Cd₃AsI₃ (space group #25) by a learned potential, at 300 K with vibrations, on a structure that the potential relaxed and DFT didn't → finite-temperature volume V at 300 K (MLIP, vibrations included) 36.08 A^3/atom
GaAgI₄ (space group #82) by a learned potential, at 300 K with vibrations, on a structure that the potential relaxed and DFT didn't → finite-temperature volume V at 300 K (MLIP, vibrations included) 38.70 A^3/atom
Mg3BN3 (space group P63/m) by a learned potential, at 300 K with vibrations, on a structure that the potential relaxed and DFT didn't → finite-temperature volume V at 300 K (MLIP, vibrations included) 12.89 A^3/atom [measured: Mg3BN3 (P63/mmc): volume = 12.46 Å³/atom (diffraction)]
Sn₂MgF₆ (space group #14) by a learned potential, at 300 K with vibrations, on a structure that the potential relaxed and DFT didn't → finite-temperature volume V at 300 K (MLIP, vibrations included) 18.92 A^3/atom
TaPO2N2 (space group I41md) by a learned potential, at 300 K with vibrations, on a structure that the potential relaxed and DFT didn't → finite-temperature volume V at 300 K (MLIP, vibrations included) 10.18 A^3/atom
Cs₂S (space group #225) by a learned potential, at 300 K with vibrations, on a structure that the potential relaxed and DFT didn't → finite-temperature volume V at 300 K (MLIP, vibrations included) 44.39 A^3/atom [measured: Cs2S (Pnma): volume = 39.93 Å³/atom (diffraction)]
MgGe₂F₆ (space group #15) by a learned potential, at 300 K with vibrations, on a structure that the potential relaxed and DFT didn't → finite-temperature volume V at 300 K (MLIP, vibrations included) 19.28 A^3/atom
Ba2TiOF6 (space group Cc) by a learned potential, at 300 K with vibrations, on a structure that the potential relaxed and DFT didn't → finite-temperature volume V at 300 K (MLIP, vibrations included) 15.40 A^3/atom [measured: volume = 15.49 Å³/atom (diffraction)]